Simulation summary

Calculations on Sr3SiO5 [P6_3mc] with HSE06 yield a theoretical smallest direct gap of 4.22 eV.
With HSE06, we obtain for Cs3VO3(O2) [P2_12_12_1] a theoretical smallest direct gap of 4.87 eV and a theoretical SOC-corrected band gap of 4.84 eV.
With HSE06, we obtain for Sr2BeS3 [Pnma] a theoretical smallest direct gap of 3.29 eV, a theoretical SOC-corrected band gap of 3.26 eV, a mass density of 3.50 g cm⁻³ and a signed distance to the hull of all other phases (positive above) of 80 meV/atom.
With HSE06, we obtain for LaAlN2 [I-42d] a theoretical smallest direct gap of 3.41 eV.
Calculations on K2Pb(OH)6 [R-3] with HSE06 yield a theoretical smallest direct gap of 3.81 eV.
Calculations on Na8HgTe4 [P4/mmm] with HSE06 yield a theoretical smallest direct gap of 1.71 eV.
In experiments on Sc2O3 (cubic, Ia-3), the band gap is 6.0 eV. With HSE06, we obtain for Sc2O3 [R-3c] a theoretical smallest direct gap of 6.18 eV.
Calculations on La2TaO5(OH) [P2_1] with HSE06 yield a theoretical smallest direct gap of 5.90 eV, a theoretical SOC-corrected band gap of 5.86 eV, a mass density of 6.65 g cm⁻³ and a signed distance to the hull of all other phases (positive above) of 65 meV/atom.
With HSE06, we obtain for AlNbCl8 [C2/c] a theoretical smallest direct gap of 3.48 eV and a theoretical SOC-corrected band gap of 3.44 eV.
With HSE06, we obtain for CdZnTe2 [I-42d] a theoretical smallest direct gap of 1.79 eV and a theoretical SOC-corrected band gap of 1.49 eV.
With r2SCAN, we obtain for CuZnSiP5 [I-4] a theoretical smallest direct gap of 0.96 eV.
With HSE06, we obtain for CsTbTeCl2 [P4/mbm] (remark: 4f levels left out) a theoretical smallest direct gap of 2.37 eV.
In the lab, MoO3 (orthorhombic alpha-MoO3, Pnma) shows a smallest direct gap of 3.2 eV (nanostructure, diffuse reflectance spectroscopy). With HSE06, we obtain for MoO3 [P2_12_12] a theoretical smallest direct gap of 2.97 eV.
Calculations on LiHF2 [R-3m] with r2SCAN yield a theoretical smallest direct gap of 9.33 eV.
Calculations on Li5AgMo2Te3Se4 [P312] with HSE06 yield a theoretical smallest direct gap of 1.05 eV.
With HSE06, we obtain for HgCd3TeS3 [Cm] a theoretical smallest direct gap of 1.39 eV.